Crystal & Symmetry & System & Method & Remark & Result & expt. \\
\hline
CuLu$_3$O$_6$ & P$\bar{1}$ & - & Boltzmann equation in r2SCAN+U & - & κ$_C$/(κ$_P$ + κ$_C$) at T = 300 K (r2SCAN+U phonon BTE) 4.00 %; mean relative phonon linewidth at 300 K (BTE, r2SCAN+U) 2.70 %; mean phonon thermal conductivity κ$_{ph}$ at 300 K calculated using r2SCAN with a Hubbard U correction 7.70 W m-1 K-1 & - \\
In2SiO5 & Pnnm & temperature: 300, mass of: In, mass: 27.0 & Boltzmann equation in r2SCAN, with In's mass set to 27 & - & relative coherence contribution to the lattice thermal conductivity at 300 K (BTE, r2SCAN, one element's mass changed) 6.95 %; relative weight of four-phonon processes in the scattering of heat-conducting phonons at 300 K after changing the mass of one atomic species (r2SCAN Boltzmann transport) 8.2 %; phonon mean free path at 50% cumulative lattice thermal conductivity at 300 K (BTE, r2SCAN, one element's mass changed) 50.8 nm; κ$_{ph}$,a (300 K, r2SCAN BTE, modified mass for one atomic species) 5.82 W m-1 K-1; b-axis lattice thermal conductivity at 300 K (BTE, r2SCAN) with the atomic mass of one element changed 9.81 W m-1 K-1; κ$_L$ along c at 300 K (r2SCAN BTE, mass of one atomic species changed) 8.91 W m-1 K-1 & - \\
YInSe3 & R3m & - & DD-r2SCANH with spin-orbit coupling & - & minimum direct energy gap less the fundamental gap with the dielectric-dependent hybrid DD-r²SCANH 0.00 eV & - \\
wurtzite aluminum arsenide & - & - & G0W0 with spin-orbit coupling & - & computed electronic band gap 2.68 eV & AlAs (F-43m): band gap = 2.16 eV \\
CaZnSi3O8 & P-1 & - & DFT-r2SCAN & - & elastic shear modulus 42 GPa; Young's modulus (Y) 108 GPa & - \\
MgCsP & P4/nmm & - & DFT-r2SCAN & - & lattice thermal conductivity along the a axis at 300 K from the Boltzmann transport equation with r2SCAN 4.47 W m-1 K-1; lattice thermal cond. κ$_{latt}$ ∥ b (T = 300 K, r2SCAN, Boltzmann eq.) 4.47 W m-1 K-1; r2SCAN BTE lattice thermal conductivity along c at 300 K 1.09 W m-1 K-1; phonon MFP at 50% of cumulative κ$_L$ at 300 K from the Boltzmann transport equation with r2SCAN 14.8 nm; average lattice thermal conductivity κ$_L$ at 300 K without isotope scattering (Boltzmann transport equation, r2SCAN) 3.38 W m-1 K-1; 4-phonon to total scattering rate ratio for heat-carrying modes (phonon BTE, r2SCAN, 300 K) 11.6 % & - \\
AgBaP & P6$_3$/mmc & - & AMSET without the carriers' screening of phonons (r2SCAN's bands fitted to HSE06's, with spin-orbit coupling) & - & electron mobility at 600 K (AMSET) 20 cm2/V·s; AMSET-calculated power factor (PF) at 600 K, maximised over electron concentration 16.2 μW/(cm K²); Seebeck coefficient calculated with AMSET at 600 K and an electron concentration of 10¹⁹ cm⁻³ -405 μV K⁻¹; peak n-type ZT at 600 K with an assumed lattice thermal conductivity 0.59; AMSET electron mobility along the second-best axis at 600 K 25 cm2/V·s; polar optical phonon scattering rate of electrons in the pure crystal at 600 K 147.2 per ps & - \\
gadolinium ruthenate & Fd$\bar{3}$m & - & DFT-r2SCAN & the magnetic order is undecided & site magnetic moment (max.) 6.83 μ_B; μ$_{0M}$ 0.00 T & - \\
LiSm2GaO & P4/mmm & - & r2SCAN+rVV10 & - & enthalpy of formation -1.60 eV/atom & - \\
Cr$_8$Fe$_3$MgO$_{16}$ & P$\bar{4}$m2 & - & r2SCAN+U, with HSE06's ε∞ & - & highest optical phonon frequency for q → 0 including the nonanalytic term 718 cm⁻¹ & - \\
Al$_9$CaSr$_4$ & R$\bar{3}$m & - & linear response in r2SCAN & - & λ$_{ep}$ 0.37 & - \\
anti-CdI2-type tantalum hemicarbide & - & - & phonons alone in PBEsol, at 300 K & - & electron MFP at 300 K 17.6 nm & - \\